Simulation summary

Formula  Space group  System  Method  Remark  Result  lab value
Al3RhLa3Ge2  No. 189  -  r²SCAN  -  volume per atom 22.6 Å3/atom  -
Cd2Zn5O7  R3m  -  PBEsol  -  formation enthalpy -1.30 eV/atom  -
Ti2C  No. 164  -  r²SCAN  -  DOS near EF (about ±0.2 eV) 0.702 states/eV per atom; Drude ħω_p (rms average over x, y and z) 3.516 eV; bare in-plane plasma frequency ωp,ab 3.869 eV; c-axis Drude plasma frequency 2.672 eV; direction-averaged resistivity scaling figure of merit (ρ0λ) 14.02 10⁻¹⁶ Ω m²; basal-plane resistivity scaling figure of merit (ρ0λ) 11.55 10⁻¹⁶ Ω m²  -
Hg2LiBSe4  No. 82  +3% biaxial strain parallel to (001), zero out-of-plane strain  r²SCAN  -  theoretical band-gap energy 0.79 eV  -
CuCoBaP2  No. 119  -  PBEsol+SOC  -  DOS near EF (about ±0.2 eV) 0.788 states/eV per atom  -
Ag4NiRh  No. 47  -  HSE06  doubtful  formation enthalpy 0.15 eV/atom  -
moissanite-6H (SiC)  -  +3% biaxial strain parallel to (11-20), zero out-of-plane strain  PBEsol  without LO-TO splitting  highest-frequency Γ mode without LO–TO splitting 864 cm-1  unstrained SiC (3C (zinc blende), F-43m): highest zone-centre phonon 797.5 cm⁻¹ (292 K, FTIR reflectance)
IrCr3  No. 223  -  PBEsol  -  DOS near EF (about ±0.2 eV) 1.452 states/eV per atom  -